DFT results

Ca₁₀F₂O₂₄P₅V in Pm, monoclinic by r2SCAN => electron effective mass along b 46 m₀
V3TeCl7 in P3m1 by r²SCAN+U+rVV10 => calculated band gap 1.06 eV
strontium gallium fluoride (SrGaF₅) in P2₁2₁2₁, orthorhombic by r2SCAN => heat of formation -3.50 eV per atom
cesium palladium scandium chloride (CsPdScCl₆) in P312, trigonal by r²SCAN+rVV10 => volume 31.3 Å^3/atom
potassium neptunium molybdenum oxide (K₄Np₃MoO₁₂) in Im3̄m, cubic by r2SCAN => Mo magnetic moment 0.03 μB
monoclinic O₃V₂ by r²SCAN+U => separation of the two highest valence bands in the VBM spin channel 0.00 eV
rubidium gold hydride (Rb₇Au₅H₂) in Immm, orthorhombic by r2SCAN => hyperbolic bandwidth 0.00 eV, absorptive part ε_2 of the interband dielectric function averaged from 800 to 2500 nm 6.9
magnesium indium aluminum sulfide (MgInAlS₄) in I4̄, tetragonal by r²SCAN shifted to the HSE06 gap => photon energy hν at the 1 per micron onset of direct absorption 3.73 eV, calculated onset–gap separation (E_onset − E_gap) 0.17 eV, photon energy hν at the 10 per micron onset of direct absorption 4.32 eV, coefficient of direct absorption for 589 nm light 0.00 per μm, theoretical maximum power conversion efficiency of a 0.5 μm thick solar cell from direct absorption 0.4 %
Mg-Zr-In compound MgZrIn₂ in P4/mmm, tetragonal by r2SCAN => G-modulus 53.5 GPa, E-modulus 131 GPa, Poisson's ratio 0.23, calculated density 6.68 g/cm3, B 80.2 GPa, elastic anisotropy (universal index) 0.04
Fe2Pt3 in Fdd2 by r2SCAN => V_zz at the Fe nucleus -2.33 ×10²¹ V/m², η of the EFG at Fe 0.63
Hg₂Co₂O₂(SO₄)₂·H₂O in Pbcm, orthorhombic by r²SCAN+U => magnitude of the spin contribution to the cobalt magnetic moment in the presence of SOC 2.62 μB
Y-Cu-Al compound Y₅Cu₄Al in P4/mmm, tetragonal by r2SCAN => average Bader volume of Y 16.9 Å^3, average Bader volume of Cu 25.0 Å^3, average Bader volume of Al 29.0 Å^3
Sr5PdPt in P21/m by r2SCAN => DOS at the Fermi level (SOC included) 0.53 per eV per atom
cerium thorium sulfide (CeTh₃S₈) in I4/mmm, tetragonal by HSE06 => calculated smallest valence-to-conduction band separation at the same k-point 1.78 eV, calculated energy gap including spin-orbit interaction 1.70 eV, calculated minimum direct band gap with spin-orbit coupling 1.72 eV
La-Mg-Ni-Ga compound La₂Mg₃Ni₂Ga in Cm, monoclinic by r2SCAN => imaginary dielectric function ε_2 (interband only) at 0.5 eV 70, imaginary dielectric function ε_2 (interband only) at 0.75 eV 45, imaginary dielectric function ε_2 (interband only) at 1 eV 32, imaginary dielectric function ε_2 (interband only) at 1.25 eV 23, imaginary dielectric function ε_2 (interband only) at 1.5 eV 26, imaginary dielectric function ε_2 (interband only) at 2 eV 26
W-Ru-Ir compound W₂RuIr₉ in P4/mmm, tetragonal by r2SCAN => G-modulus 230 GPa, E-modulus 566 GPa, Poisson's ratio 0.23, calculated density 21.2 g/cm3, B 353 GPa, elastic anisotropy (universal index) 0.19
Cl₃MoO in P2₁/c, monoclinic by r²SCAN+U+rVV10 => magnitude of the O quadrupole coupling constant 2.25 MHz, highest zero-field quadrupole resonance frequency of the O nuclei 0.648 MHz
radium strontium oxide (Ra₅SrO₆) in C2/m, monoclinic by r²SCAN + spin-orbit coupling => valence-band spin splitting 0.00 meV, VB spin-splitting coefficient α 0.00 eV Å, spin splitting of the conduction band 0.00 meV, k-linear conduction-band spin-splitting coefficient 0.00 eV Å
V-Co-Ni compound V₂Co₉Ni in P4/mmm, tetragonal by r²SCAN + spin-orbit coupling => magnetic anisotropy constant K -0.18 MJ/m³, magnetocrystalline energy -0.012 meV per magnetic atom, μ₀M_spin 0.94 T
sodium boride (Na₃B₂₀) in Cmmm, orthorhombic by r2SCAN => reflectance (λ = 450 nm) 19 %, reflectance (λ = 550 nm) 14 %, reflectance (λ = 633 nm) 10 %, reflectance (λ = 650 nm) 9 %
calcium nickel palladium oxide (CaNiPdO₄) in Imma, orthorhombic by r²SCAN+U => volume 12.3 Å^3/atom
C₁₂H₁₈S₆ in R3̄, rhombohedral by r²SCAN+rVV10 => volume 10.4 Å^3/atom; vs experiment: volume 10.79 Å³/atom (120 K, diffraction)
AcGaO₈P₂ in P3̄, trigonal by r2SCAN => V_zz at the P nucleus -0.191 ×10²¹ V/m², η of the EFG at P 0.00
Sc-Ga compound Sc₄Ga₃ in R3̄, rhombohedral by r2SCAN => Fermi-level density of states 0.72 per eV per atom
La2ScRh3As4 in P-4m2 by r2SCAN => imaginary dielectric function ε_2 (interband only) at 3 eV 11, imaginary dielectric function ε_2 (interband only) at 5 eV 9.6
KP₂ScSe₇ in C2, monoclinic by r²SCAN+rVV10 => effective mass of conduction electrons along a direction inclined 2° to the reciprocal lattice vector a* 0.33 m₀, electron effective mass along b 0.50 m₀, effective mass of electrons at an angle of 2° to the crystallographic c axis 2.7 m₀
Ba-Au-Bi compound BaAu₉Bi₂ in R3̄m, rhombohedral by r2SCAN => plasma energy ħω_p 3.43 eV, root-mean-square Fermi velocity 5.53 ×10⁵ m/s, ρλ 24.9 ×10⁻¹⁶ Ω m², plasma frequency along the direction where it is lowest 3.18 eV, max. plasma freq. 3.55 eV, best-axis ρλ 23.4 ×10⁻¹⁶ Ω m²
CeCu2Sn2 in P4/nmm by r2SCAN => calculated density 7.93 g/cm3
Mg-Pt-Zn compound MgPt₄Zn₈ in I4/mmm, tetragonal by r2SCAN => imaginary dielectric function ε_2 (interband only) at 3 eV 6.9, imaginary dielectric function ε_2 (interband only) at 5 eV 7.3
A15 AlV₃ by r2SCAN => calculated band gap 0.00 eV; vs experiment: band gap 0 eV (A15, a metal, no gap)
Ag-Au-In compound Ag₂AuIn in I4/mmm, tetragonal by r2SCAN => absorptive part ε_2 of the interband dielectric function averaged from 800 to 2500 nm 29
Ta-Rh-Al compound Ta₂Rh₅Al in Pbam, orthorhombic by r2SCAN => unscreened Drude plasma energy 1.80 eV, minimum Drude plasma frequency over polarization directions 1.59 eV, lowest-energy plasmon 14.26 eV, solar absorptivity of the opaque material 44 %, luminous transmittance T_lum for a 10 nm thin film 15 %, hyperbolic bandwidth 0.00 eV